Simulation summary

Within DFT-PBEsol, Y3LuHf8Zr4 [P-6m2, #187] is found to have a mass density of 9.926 g/cm³, an average nearest-neighbor distance of 3.125 Å, an a-axis length of 6.475 Å, a c-axis length of 10.30 Å, an average distance from Lu to its 12 nearest neighbors of 3.249 Å and an average distance from Y to its 12 nearest neighbors of 3.255 Å. Cd10SeSTe8 [Cm, #8] was studied in DFT-PBE, where its mass density equals 5.431 g/cm³, its average nearest-neighbor distance equals 2.784 Å, its a-axis length equals 37.65 Å, its lattice parameter b equals 4.609 Å, its c-axis length equals 7.970 Å and its cell angle beta (conventional cell) equals 94.12 degrees. Within DFT-PBE, Co2PtPdNi8 [Pm, #6] is found to have a mass density of 10.46 g/cm³, an average nearest-neighbor distance of 2.459 Å, an a-axis length of 5.117 Å, a lattice parameter b of 3.589 Å, a c-axis length of 8.072 Å and a cell angle beta (conventional cell) of 107.9 degrees. Within DFT-PBEsol, Pt4SiGe3 [Pm] is found to have a mass density of 13.43 g/cm³, an average nearest-neighbor distance of 2.466 Å, an a-axis length of 5.713 Å, a lattice parameter b of 3.669 Å, a c-axis length of 6.054 Å and a cell angle beta (conventional cell) of 90.18 degrees. CoFe2O4 [Fd-3m, #227] was studied in DFT-PBEsol, where its mass density equals 6.049 g/cm³, its average nearest-neighbor distance equals 1.896 Å, its a-axis length equals 8.017 Å and its average distance from Co to its 4 nearest neighbors equals 1.885 Å. In the lab, CoFe2O4 (Fd-3m) shows a density of 5.29 g/cm³ (spinel, X-ray density) and a = 8.392 Å (spinel). Within PBE+D3(BJ), beta-MgCl2 is found to have a mass density of 2.389 g/cm³, an average nearest-neighbor distance of 2.500 Å and an average distance from Cl to its 3 nearest neighbors of 2.500 Å. As measured, MgCl2 (hexagonal, R-3m) has a density of 2320 kg/m³ (298 K). Within DFT-PBE, Co4Pt3Cu5 [Pmm2, #25] is found to have a mass density of 12.29 g/cm³, an average nearest-neighbor distance of 2.539 Å, an a-axis length of 2.646 Å, a lattice parameter b of 4.298 Å, a c-axis length of 13.53 Å and an average distance from Pt to its 12 nearest neighbors of 2.674 Å. Within DFT-PBEsol, RbAlF4 [P4/mbm, #127] is found to have a mass density of 3.791 g/cm³, an average nearest-neighbor distance of 1.985 Å, an a-axis length of 5.122 Å, a c-axis length of 6.291 Å and an average distance from Rb to its 8 nearest neighbors of 2.905 Å. As measured, it has a = 5.138, c = 6.291 Å (diffraction). Within PBE+D3(BJ), AlInGaSe2S [Cm, #8] is found to have a mass density of 4.454 g/cm³, an average nearest-neighbor distance of 2.429 Å, an a-axis length of 19.50 Å, a lattice parameter b of 3.764 Å, a c-axis length of 9.214 Å and a cell angle beta (conventional cell) of 117.7 degrees. Within DFT-PBE, TaNb3As4O20 [Pm, #6] is found to have a mass density of 3.931 g/cm³, an average nearest-neighbor distance of 1.759 Å, an a-axis length of 6.945 Å, a lattice parameter b of 5.567 Å, a c-axis length of 11.79 Å and a cell angle beta (conventional cell) of 90.02 degrees. Within DFT-PBE, Cs2PbGeI6 [P4/m, #83] is found to have a mass density of 4.605 g/cm³, an average nearest-neighbor distance of 3.249 Å, an a-axis length of 8.624 Å, a c-axis length of 6.337 Å, an average distance from Pb to its 6 nearest neighbors of 3.206 Å and an average distance from Ge to its 6 nearest neighbors of 3.055 Å. Pb3HfZrTiO9 [P3m1, #156] was studied in DFT-PBEsol, where its mass density equals 8.834 g/cm³, its average nearest-neighbor distance equals 2.076 Å, its a-axis length equals 5.741 Å, its c-axis length equals 7.133 Å, its average distance from Zr to its 6 nearest neighbors equals 2.091 Å and its average distance from Hf to its 6 nearest neighbors equals 2.078 Å. Within DFT-PBEsol, Ca3MgF8 [Pm-3m, #221] is found to have a mass density of 3.293 g/cm³, an average nearest-neighbor distance of 2.247 Å, an a-axis length of 5.308 Å, an average distance from Ca to its 8 nearest neighbors of 2.325 Å and an average distance from Mg to its 8 nearest neighbors of 2.221 Å. Within DFT-PBE, Al4C [R-3m] is found to have a mass density of 2.008 g/cm³, an average nearest-neighbor distance of 2.103 Å, an a-axis length of 7.597 Å, a c-axis length of 17.86 Å and a mean nearest-neighbour (NN) separation for aluminum of 2.294 Å. Within DFT-PBEsol, Pt3Au [Pm-3m, #221] is found to have a mass density of 20.99 g/cm³, an average nearest-neighbor distance of 2.797 Å, an a-axis length of 3.955 Å, an average distance from Pt to its 12 nearest neighbors of 2.797 Å and an average distance from Au to its 12 nearest neighbors of 2.797 Å. Ni6BSi2 [P-62m, #189] was studied in DFT-PBEsol, where its mass density equals 7.761 g/cm³, its average nearest-neighbor distance equals 2.212 Å, its a-axis length equals 6.085 Å, its c-axis length equals 2.797 Å and its average distance from Ni to its 2 nearest neighbors equals 2.196 Å. Measurements on Ni6BSi2 (P-62m) find a = 6.105, c = 2.895 Å (diffraction).